Computed values

MgCo₂B₂(100) slab (I4/mmm), 6.9-Å-thick slab by HSE06 hybrid DFT => N(E) within ~0.2 eV of EF 0.141 states/eV per atom
TiO₂-II by HSE12 => calculated maximum bandgap in the neighbourhood of the Fermi energy 4.680 eV, calculated highest occupied to lowest unoccupied eigenvalue gap 4.680 eV; vs experiment: TiO2 (Pbcn): band gap = 3.18 eV (powder, nanostructure, valence-loss EELS and UV-VIS diffuse reflectance)
Fe₄Co₃ (R3̄m) by v2-sregTM => net spin moment 2.30 μB/atom
Sb₂STe₂ (P2/m), two-dimensional (2D) nanosheet, layer count 1 by HSE06+D3 => ionisation energy 5.37 eV
TaVO₅ (Pnma), Br incorporated on the O sublattice (Br(O)) (site 1 of 4), 1 in every 20 substituted by HSE06 hybrid DFT => calculated highest occupied to lowest unoccupied eigenvalue gap 1.569 eV, M_tot per cell 1 μ_B, largest local magnetic moment (spin contribution) 0.883 μ_B
ZrNi₂Si₂ (I4/mmm), Li incorporated on the Ni sublattice (LiNi), 1 in every 10 substituted by r2SCAN meta-GGA => lattice parameter a 3.741 Å, cell parameter along the c axis 9.736 Å, average of the 4 shortest interatomic distances from the doping site 2.313 Å, ΔV/V (per-atom volumes) 0.505 %
TaMoS3Te (P2/m), sheet, 1 layer by r²SCAN+rVV10 => formation energy -0.86 eV/atom
Cs₄BeP₂(112̄0) slab (R3̄m), 6.0-Å-thick slab by HLE17 => electron affinity χ 1.18 eV
Nb₅W₄Mo(101) slab (P4/mmm), 9.4-Å-thick slab by r2SCAN meta-GGA => work function Φ 3.89 eV
InGaAlAs3 (P3m1) by revTPSS => calculated maximum bandgap in the neighbourhood of the Fermi energy 0.277 eV, calculated highest occupied to lowest unoccupied eigenvalue gap 0.277 eV
Mg₃Y₃PtCuZn (P3), neutral Y vacancy (VY), vs. pure elements, 27 atoms/cell by HSE06 hybrid DFT (remark: doubtful: it includes the strain energy of another functional's geometry) => formation enthalpy 2.88 eV
Cr₅BSi₃ (P6₃/mcm), Ge incorporated on the Si sublattice (GeSi), 1 in every 12 substituted by MACE-MPA-0 (machine-learned potential) => substitution energy E_sub 0.91 eV
Ta2Ru3Co3 (P-4m2) by mTASK => N(E) within ~0.4 eV of EF 0.968 states/eV per atom
Mg₄PtSi₂(112̄0) slab (R3̄m), 11.0-Å-thick slab by r2SCAN meta-GGA => N(E) within ~0.2 eV of EF 0.426 states/eV per atom
AgP₃O₈ (C2/m) by MACE-MPA-0 (machine-learned potential) => lowest ω_opt(Γ) (< 0 if imaginary) -45.37 cm⁻¹
Fe4Ni5 (I4/mmm), (100) surface, 3.8 Å film by HSE06 hybrid DFT => N(E) within ~0.2 eV of EF 0.192 states/eV per atom, electron spin polarization in an energy window around EF 35.31 %, largest local magnetic moment (spin contribution) 3.350 μ_B
Ni₅ZnAl₂ (Cmmm), neutral Zn vacancy (VZn), vs. pure elements, 32 atoms/cell by r²SCAN+rVV10 => formation enthalpy 2.27 eV
Ag2Te3 (Immm), (010) surface, 4.3 Å film by r2SCAN meta-GGA => mean NN distance 2.735 Å, extent of the slab's atomic coordinates along the surface normal 3.313 Å, shortest nearest-neighbor distance 2.694 Å
La₅PdCu₂ (Fmmm) by OFR2 => N(E) within ~0.4 eV of EF 1.231 states/eV per atom
hcp Al, Ga substitutional (GaAl), 1 in every 48 substituted by r²SCAN-L (remark: doubtful: it includes the strain energy of another functional's geometry) => substitution energy E_sub 0.29 eV
LiMn₃S₄F₂ (P3̄m1), Se incorporated on the S sublattice (SeS) (3-fold site), 1 in every 12 substituted by r²SCAN+rVV10 (remark: doubtful: it includes the strain energy of another functional's geometry) => substitution energy E_sub 0.29 eV
VRhSb (F-43m) by r2SCAN meta-GGA => lattice parameter a 6.046 Å
Ti₂V₂Cr (Fmmm) by optPBE-vdW => N(E) within ~0.4 eV of EF 1.560 states/eV per atom
Mg2TeO5 (C2/c), neutral Mg-on-Te antisite, 48-atom cell, from the pure elements by optB86b-vdW (remark: doubtful: it includes the strain energy of another functional's geometry) => formation enthalpy 3.41 eV
AuGaTe2 (P1), Cd substituting for Ga (next to 1 Au and 4 Te), 1 in 8 by PET-MAD-S 1.6+D3(BJ) (machine-learned potential) => substitution energy E_sub -0.12 eV
η-Mn₃N₂(101) slab (I4/mmm), 5.4-Å-thick slab by r2SCAN meta-GGA (remark: not the ground state; doubtful: the run may have ended in a false, metastable or unconverged electronic or spin state) => N(E) within ~0.2 eV of EF 0.489 states/eV per atom, electron spin polarization in an energy window around EF 9.95 %, largest local magnetic moment (spin contribution) 3.544 μ_B
K₂FeO₆I (Fm3̄m) by HSE06 hybrid DFT (remark: not the ground state) => calculated maximum bandgap in the neighbourhood of the Fermi energy 1.553 eV, calculated highest occupied to lowest unoccupied eigenvalue gap 1.553 eV, largest local magnetic moment (spin contribution) 4.229 μ_B
RbK2Ag3Sb2 (R-3m), Au substituting for Ag, 1 in 12 by HSE06 hybrid DFT (remark: doubtful: it includes the strain energy of another functional's geometry) => substitution energy E_sub -0.31 eV
ZrTaSi, film, in (001) orientation,, film thickness ~7 Å, plane indexed on the ordered lattice by HSE06 hybrid DFT => calculated E_gap 0.00 eV
Cs₂MnBr₆, film, in (111) orientation,, approximately 12 Å thick, indexed in the ordered unit cell, with Rb on the outermost Cs sites by DFT-LDA => net spin moment 0.33 μB/atom
Mg₂Zn₃Se₅ (I4̄m2) by r²SCAN+D3(BJ)-ATM (remark: doubtful: it includes the strain energy of another functional's geometry) => formation energy -1.07 eV/atom
Sc₄TiN₄(100) slab (I4/m), 3.5-Å-thick slab by PBEsol+DMFT => calculated E_gap 0.00 eV